Simulation summary

* TiWMo2Si8 (space group P4/mmm, no. 123), neutral vacant Si site (next to 1 Mo, 5 Si and 4 Ti), periodic cell with 48 atoms: PBEsol mean density of states in a window of roughly ±0.4 eV centred on E_F 0.305 states/eV per atom
* NbVMo2B4 (space group Amm2, no. 38): r2SCAN-L mean density of states in a window of roughly ±0.4 eV centred on E_F 0.427 states/eV per atom
* Ta2VMn2Co (space group Cmcm, no. 63): PBEsol formation energy -0.3 eV/atom
* Ni6In2N (space group P4/mmm, no. 123), neutral vacant Ni site (12-fold site), 36 atoms per supercell, pure elements as reference: MACE-MPA-0 (machine-learned potential) E_form 0.7 eV
* ZrAuAl2 (space group P4/mmm, no. 123), Hg at the Al position, site fraction 1/16: vdW-DF2 mean density of states in a window of roughly ±0.4 eV centred on E_F 0.464 states/eV per atom
* Rb2GeBr2I2 (space group I4/mmm): TM m_e* 0.21 m₀
* AgAuAl2 (space group P-1, no. 2): HSE06 mean density of states in a window of roughly ±0.4 eV centred on E_F 0.185 states/eV per atom
* PtSSe (space group P-3m1, no. 164), Ga at the Pt position, site fraction 1/8: LDA mean density of states in a window of roughly ±0.4 eV centred on E_F 0.213 states/eV per atom
* Zr2TiN (space group Immm, no. 71): PBEsol+DMFT largest long-lived d-shell local moment in the paramagnetic state 0.138 Bohr magnetons, maximum instantaneous local moment of a d shell 1.551 Bohr magnetons, ratio of the quasiparticle effective mass to the band mass 1.084
* WPd5Cu4 (space group P4/mmm), (101) surface, 11.0 Å film: SOGGA mean density of states in a window of roughly ±0.2 eV centred on E_F 0.713 states/eV per atom
* Cs2PoAt6 (space group Fm-3m, no. 225): r2SCAN+D3(BJ) (remark: doubtful) direction-averaged hole mass m_h (harmonic mean) 0.761 m₀
* Ba4In2Te3Se5 (space group P1, no. 1): AM05 (remark: doubtful: it includes the strain energy of another functional's geometry) formation energy -1.2 eV/atom
* Rh5NiAl4 (space group P4/mmm), (110) surface, 4.2 Å film: HSE06 (remark: doubtful: it includes the strain energy of another functional's geometry) specific surface energy 2.2 J/m2
* (100)-oriented LaPd7As2 surface (space group I4/mmm, no. 139), 6.2 Å thin film: HSE06 mean density of states in a window of roughly ±0.2 eV centred on E_F 0.277 states/eV per atom
* chalcopyrite AgGaSe2 (space group I-42d, no. 122), Zr at the Ag position, site fraction 1/8: r2SCAN (remark: doubtful: the moment doesn't fit the electron count, so bands are partly filled on this k-mesh) calculated largest eigenvalue gap in the neighborhood of the Fermi level 0.745 eV, calculated electronic gap between occupied and empty levels 0.000 eV [measured: undoped AgGaSe2 (I-42d): band gap 1.7 eV (optical absorption edge)]
* (100)-oriented Ir2Si surface (space group Pnma, no. 62), 13.1 Å thin film: r2SCAN+SOC (remark: doubtful: it includes the strain energy of another functional's geometry) specific surface energy 2.5 J/m2
* Na2HfI6 (space group R-3, no. 148), nanosheet, 1L: mBEEF valence band maximum below the vacuum level 7.1 eV
* (101)-oriented ordered Ba0.8Sr0.2Zn surface (space group P4/mmm, no. 123), 11.6 Å thin film: MS1 (remark: doubtful) mean density of states in a window of roughly ±0.2 eV centred on E_F 0.848 states/eV per atom
* Ag5CuSn2 (space group Fmm2, no. 42), neutral vacant Cu site, periodic cell with 32 atoms: HSE06 mean density of states in a window of roughly ±0.4 eV centred on E_F 0.255 states/eV per atom
* (10-10)-oriented IrCo2NiGa4 surface (space group R-3m, no. 166), 4.7 Å thin film: r2SCAN mean nearest-neighbor separation 2.438 Å, height difference between the highest and lowest nuclei in the film 3.499 Å, minimum interatomic distance 2.391 Å
* Al10Ge2O19 (space group Cmc2_1, no. 36): SCAN+rVV10 calculated largest eigenvalue gap in the neighborhood of the Fermi level 2.871 eV, calculated electronic gap between occupied and empty levels 2.871 eV
* MgZrIn6 (space group P4/mmm, no. 123), Cu at the Mg position, site fraction 1/4: r2SCAN substitutional energy 0.8 eV
* In2AlAs3 (space group P2_1, no. 4): r2SCAN unit-cell parameter a 4.199 Å, b-axis lattice constant 6.913 Å, unit-cell parameter c 11.12 Å
* In4BiTe3 (space group I4/mmm), neutral In vacancy (next to 1 Bi and 5 Te), 32-atom cell: PBEsol mean density of states in a window of roughly ±0.4 eV centred on E_F 0.346 states/eV per atom
* YAlO3, thin film exposing the (010) face, thickness: approx. 11 Å, indexing: ordered cell, substitution: Se for outermost O: LDA valence band maximum below the vacuum level 5.4 eV
* Zn3Al2Sn3N8 (space group P-4): HSE06 calculated largest eigenvalue gap in the neighborhood of the Fermi level 1.824 eV, calculated electronic gap between occupied and empty levels 1.824 eV
* HfNiAl5 (space group P4/mmm, no. 123): PBEsol mean density of states in a window of roughly ±0.4 eV centred on E_F 0.394 states/eV per atom
* Ru7CuAl6 (space group P4/mmm, no. 123), Ge at the Al position (site 2 of 3), 8.33% Ge doping: r2SCAN mean density of states in a window of roughly ±0.4 eV centred on E_F 0.811 states/eV per atom
* wurtzite InP (space group P6_3mc, no. 186), Sb at the In position, site fraction 1/24: RS-DDH (remark: doubtful) calculated largest eigenvalue gap in the neighborhood of the Fermi level 0.733 eV [measured: InP (P63mc): band gap 1.42 eV (nanostructure, 300 K, photoluminescence)]
* KAuBr3, thin film exposing the (100) face, thickness: approx. 11 Å, indexing: ordered cell, substitution: I for outermost Br: HSE06 calculated E_g 0.9 eV
* Sc3Hf3MnBi2 (space group P-62m, no. 189), neutral vacant Hf site, periodic cell with 27 atoms: mBEEF mean density of states in a window of roughly ±0.4 eV centred on E_F 0.753 states/eV per atom, spin polarisation in the vicinity of the Fermi level 12.67 %, total magnetization of the cell 4.004 Bohr magnetons, maximum atom-resolved spin moment 2.676 Bohr magnetons
* (100)-oriented ordered W0.25Mo0.75C surface (space group Pmn2_1, no. 31), 4.3 Å thin film: HSE06 WF 4.3 eV